First-principles data

Task: estimate the GFN1-xTB (tight binding) result for Ge3Si2C [P3m1] (+4.5% shear strain between [11-20] and [0001]).
Answer: average DOS within approximately ±0.2 eV of the Fermi level 0.063 states/eV per atom, E$_{strain}$ 3.230 meV per atom and τ 1.253 GPa

Task: estimate the DFT-PBEsol result for intermetallic TiFeNiGa [F$\bar{4}$3m] (remark: not the ground state).
Answer: bulk elastic modulus 188 GPa

Q: What does Stillinger-Weber (force field) give for zinc selenide (ZnSe) [R3m] (+0.5% biaxial strain in the (0001) plane)?
A: The E$_{strain}$ is 0.391 meV per atom and the average in-plane stress (σ$_{xx}$ + σ$_{yy}$)/2 (tensile > 0) is 0.545 GPa.

Task: estimate the DFT-r2SCAN result for NbV2Ge2Si4 [Fmm2].
Answer: average DOS within approximately ±0.2 eV of the Fermi level 0.368 states/eV per atom, Voigt–Reuss–Hill shear modulus 128.3 GPa, isotropic Young's modulus in the Voigt–Reuss–Hill (VRH) scheme 306.5 GPa, ν$_{VRH}$ 0.195, longitudinal wave velocity of the polycrystalline aggregate 7.516 km/s and polycrystalline shear wave velocity 4.627 km/s

Q: What does DFT-PBEsol give for cesium lead bromide (CsPbBr$_3$) [Cmcm] (-2% uniaxial strain along [100])?
A: The volume is 36.9 Å³/atom.
As measured, unstrained CsPbBr3 (Pnma) has a volume of 39.83 Å³/atom (diffraction).

Q: What does PET-OMat-S+D3(BJ) (machine-learned potential) give for Cd$_5$Zn$_2$STe$_6$ [Cm]?
A: The Voigt–Reuss–Hill shear modulus is 15.14 GPa, the isotropic Young's modulus in the Voigt–Reuss–Hill (VRH) scheme is 40.72 GPa, the ν$_{VRH}$ is 0.345, the longitudinal wave velocity of the polycrystalline aggregate is 3.360 km/s, the polycrystalline shear wave velocity is 1.634 km/s and the Debye characteristic temperature from elastic data is 173.7 K.

Q: What does DFT-HSE06 give for silver thallium manganese telluride (AgTlMnTe$_2$) [F222]?
A: The calculated VBM–CBM gap is 1.51 eV.

Q: What does DFT-PBEsol give for AgC2N3 [Cmcm] (-1% uniaxial strain along [001])?
A: The electron effective mass is 0.40 m₀.

Task: estimate the DFT-r2SCAN result for Ga5AlN3As3 [P3m1] (+1.2% biaxial strain in the (0001) plane).
Answer: relative change in the (0001) interplanar spacing -0.559 %

Task: estimate the DFT-r2SCAN result for intermetallic CaAgGa$_3$ [I$\bar{4}$m2].
Answer: average DOS within approximately ±0.2 eV of the Fermi level 0.321 states/eV per atom, Voigt–Reuss–Hill shear modulus 28.84 GPa, isotropic Young's modulus in the Voigt–Reuss–Hill (VRH) scheme 75.58 GPa, C$_{11}$ 104.3 GPa, C$_{12}$ 29.96 GPa and C$_{13}$ 55.74 GPa

Task: estimate the DFT-PBEsol result for Cu$_8$In$_2$SnPbSb$_4$ [Cmmm] (remark: doubtful: it relaxed to a cell whose proportions differ from the given one's by over 8%).
Answer: lowest zone-center optical phonon frequency (negative if imaginary) -76.19 cm-1

Task: estimate the r2SCAN+D3(BJ) result for Sn$_4$SiS$_4$Se$_6$ [P3m1].
Answer: hole effective mass m$_h$* harmonically averaged over directions 0.587 m₀

Q: What does DFT-PBEsol give for intermetallic NiFe$_8$Pt$_3$ [P2/m]?
A: The bulk elastic modulus is 195 GPa.

Task: estimate the PET-OMAD-S (machine-learned potential) result for Ta11W [Cmmm] (remark: without LO-TO splitting).
Answer: highest-frequency Γ mode without LO–TO splitting 174 cm-1

Task: estimate the DFT (LDA) result for NbSeS [P3m1] (remark: doubtful: it includes the strain energy of another functional's geometry).
Answer: E − E(P$\bar{3}$m1 order, 25% unlike pairs) -2.963 meV per atom

Task: estimate the DFT-r2SCAN result for Ga2GeTe [Fdd2] (I-4 order).
Answer: lattice parameter along the a axis 8.433 Å, lattice constant b 8.436 Å, unit-cell parameter c 11.93 Å, ρ 5.315 g/cm^3 and mean nearest-neighbor separation 2.515 Å